Simulation summary

HSE06 gives copper germanium telluride (space group No. 44) (uniaxial strain ε = -1.5% along [001]) a volume per atom of 27.0 Å³/atom.
PET-OMAD-S (machine-learned potential) gives Ba4MgTe5 (space group No. 166) a volume per atom of 38.2 Å³/atom.
r²SCAN+D3(BJ)-ATM gives La4Ti4SiGeO18 (space group No. 8) a volume per atom of 12.5 Å³/atom.
r2SCAN gives SrCuSeF (space group No. 129) (uniaxial strain ε = +2% along [110]) a volume per atom of 18.2 Å³/atom. Measurements on unstrained SrCuSeF (P4/nmm) find a volume of 18.25 Å³/atom (diffraction).
r2SCAN predicts that BaCa2MgO (space group No. 123) has a volume per atom of 27.8 Å³/atom.
r2SCAN gives Li2NaInCl6 (space group No. 146) (under biaxial strain of -2.4% in the (10-10) plane) a volume per atom of 21.5 Å³/atom.
r²SCAN+SOC predicts that TaGa2Al (space group No. 139) has a volume per atom of 15.5 Å³/atom.
PBEsol gives IrPt (space group No. 221) a volume per atom of 14.8 Å³/atom.
PBEsol gives PNO (space group No. 145) a volume per atom of 11.3 Å³/atom.
r2SCAN gives Ti3Ru2In3 (space group No. 189) a volume per atom of 17.6 Å³/atom.
rigid-ion Morse (force field) gives Mg3NiO4 (space group No. 221) (uniaxial strain ε = +3% along [110]) a volume per atom of 9.6 Å³/atom.
OFR2 predicts that Mg2Sc2N2SO (space group I4/mmm) has a volume per atom of 12.2 Å³/atom.
HSE06 predicts that Ti6O (space group No. 162) (uniaxial strain ε = +3.6% along [0001]) has a volume per atom of 15.4 Å³/atom. Experiment gives unstrained Ti6O (P-31m) a volume of 15.43 Å³/atom (diffraction).
HSE06+D3(BJ) gives TlIn3H4S4 (space group P1) a volume per atom of 21.5 Å³/atom.
PET-OMat-S (machine-learned potential) gives MnFe2Ni (space group No. 139) (under biaxial strain of +1% in the (001) plane) a volume per atom of 11.4 Å³/atom.
MACE-MPA-0 (machine-learned potential) predicts that Ti3RuZn4 (space group P4/mmm) has a volume per atom of 15.2 Å³/atom.